ilmenite-type ZnMnO3: theory against experiment

Lattice constant c
- experiment: 13.8 Å (trigonal)
- experiment: 13.788 Å (295 K)
- experiment: 13.785 Å (powder neutron diffraction)
- calculated, GGA-PBEsol: 13.73 Å
- calculated, r²SCAN: 13.76 Å
- calculated, PBE+U: 13.96 Å

Lattice constant a
- experiment: 4.965 Å (powder neutron diffraction)
- experiment: 4.961 Å (295 K)
- calculated, PBE+U: 5.047 Å
- calculated, r²SCAN: 4.947 Å
- calculated, GGA-PBEsol: 4.939 Å